[GGA-PBEsol] orthorhombic MnCoFe6 in Pmm2, no. 25, at 8 GPa: largest Mn–ligand distance in the first coordination shell = 2.431 Å, ΔV/V0 = -2.351 %
[r²SCAN] FeSb2 in Pa-3: magnetization M = 0.6 Bohr magnetons per atom
[GGA-PBEsol] tetragonal Ba2Zr6BCl17 in I4/m, no. 87, -2.4% biaxial strain in the (110) plane (remark: doubtful): hole conductivity effective mass (directional harmonic mean) = 1.632 mₑ
[GGA-PBEsol] LaYMn2O6 in P-3m1: magnetization M = 0.8 Bohr magnetons per atom
[r²SCAN] tetragonal Ru2Ge3 in P-4c2, no. 116, -0.75% biaxial strain in the (001) plane: hole conductivity effective mass (directional harmonic mean) = 0.261 mₑ, strain energy per atom = 2.023 meV atom⁻¹, average in-plane stress (σxx + σyy)/2 (tensile > 0) = -2.666 GPa
[GGA-PBEsol] YPtSb in F-43m, -2% biaxial strain in the (001) plane (remark: without LO-TO splitting): highest phonon wavenumber at q = 0 (without LO–TO splitting) = 199 cm⁻¹
[GGA-PBEsol] cuprite Cu2O, -1.2% biaxial strain in the (111) plane: average volume per atom = 13 Å³ per atom; vs experiment: unstrained Cu2O (Pn-3m): volume 12.97 Å³/atom (diffraction)
[GGA-PBEsol] hexagonal Ta5N6 in P63/mcm, no. 193, +2% biaxial strain in the (0001) plane, other dimensions held: strain energy per atom = 19.20 meV atom⁻¹, average in-plane stress (σxx + σyy)/2 (tensile > 0) = 13.64 GPa